Simulation summary

SiTe2 (space group P21/c) by diffusion Monte Carlo on cohesion (with LDA's fixed nodes, against r2SCAN+rVV10) => change in cohesive energy on going from DFT to diffusion QMC -0.06 eV/atom
SnIn₂Y (space group P4/mmm), (111) slab by r2SCAN+rVV10 => work function 4.01 eV
Pt₃CoO₆ (space group Cmmm) by HSE06 => heat of formation -0.74 eV/atom
PtAg2 (space group P-3m1) by r2SCAN, harmonic => min. optical phonon freq. at Γ (DFT-r2SCAN, neg. if imag.) 60 1/cm, r2SCAN maximum zone-center phonon frequency without the nonanalytic correction 165 1/cm, lowest cell-doubling phonon frequency (r2SCAN, negative if imaginary) 29 1/cm, r2SCAN most negative phonon frequency (0 if no imaginary modes) 0 1/cm, r²SCAN maximum phonon frequency ω_max 195 1/cm, average phonon frequency (r2SCAN) 119 1/cm
Mn₂NiTl₂O₆ (space group R3̄) by r2SCAN+U => atomic volume 16.2 Å^3/atom
AlCoFe₆ (space group P4/mmm) by r²SCAN => heat of formation -0.14 eV/atom
Os2Al3 (space group I4/mmm) by r²SCAN => elastic shear modulus 131 GPa, Young's modulus 328 GPa
alpha-AlLiH₄, (100) slab by r²SCAN => γ_surf 0.22 J/m²
Sn₂Pd₂Mg (space group P3̄m1), compare: elements by PBEsol => PBEsol equilibrium volume 19.41 Å^3/atom, PBEsol formation energy -0.577 eV/atom
chalcopyrite InLiSe₂ by HSE06 => calculated lowest direct bandgap 2.58 eV, density 4.41 g/cm3, energy above the lowest-energy combination of other phases -83 meV/atom; vs expt.: InLiSe2 (Pna21): band gap = 2.8 eV (295 K, optical absorption); InLiSe2 (orthorhombic, Pna21): density = 4.47 g/cm³
RbInTe2 (space group I4/mcm) by HSE06 => heat of formation -0.84 eV/atom
Pt₅Ni₆ (space group P1), (122̄) slab by r²SCAN => γ_surf 1.78 J/m²
Fe₂Y₂Ba₄O₁₁ (space group Pmc2₁) by HSE06 => calculated lowest direct bandgap 2.32 eV
Mn₅Ge (space group P1̄), (010) slab by r²SCAN => γ_surf 1.35 J/m²
tau-boride Co₂₁Ta₂B₆ by r²SCAN => atomic volume 9.8 Å^3/atom
Nb2Fe3Ga (space group P63/mmc) by r²SCAN => atomic volume 13.9 Å^3/atom